In the lab, GeO2 (P42/mnm) shows a thermal conductivity of 52.9 W/(m K) (film, 1100 nm, along c, 300 K, time-domain thermoreflectance). rutile GeO2 (space group P42/mnm) (temperature: 300, grain: 20) was studied in Boltzmann equation in r2SCAN, where its directionally averaged lattice thermal conductivity κL at room temperature from the r2SCAN phonon BTE equals 46.74 W/m·K, its lowest principal lattice thermal conductivity at room temperature from the phonon Boltzmann equation with r2SCAN force constants equals 38.99 W/m·K, its lattice thermal conductivity anisotropy ratio κ_max/κ_min at room temperature (BTE, r2SCAN) equals 1.60, its r2SCAN BTE mode-averaged phonon linewidth normalized by frequency at room temperature equals 0.86 %, its relative coherence contribution to the lattice thermal conductivity at room temperature (BTE, r2SCAN) equals 0.56 % and its r2SCAN orientationally averaged lattice thermal conductivity κ_lat for 20 nm grains at room temperature equals 14.4 W/m·K.

Within Boltzmann equation in r2SCAN+rVV10, hexagonal KSnSb (space group P63mc) (temperature: 300) is found to have a directionally averaged lattice thermal conductivity κL at room temperature from the r2SCAN phonon BTE of 2.49 W/m·K, a lowest principal lattice thermal conductivity at room temperature from the phonon Boltzmann equation with r2SCAN force constants of 1.65 W/m·K, a lattice thermal conductivity anisotropy ratio κ_max/κ_min at room temperature (BTE, r2SCAN) of 1.77, a r2SCAN BTE mode-averaged phonon linewidth normalized by frequency at room temperature of 2.18 % and a relative coherence contribution to the lattice thermal conductivity at room temperature (BTE, r2SCAN) of 2.83 %.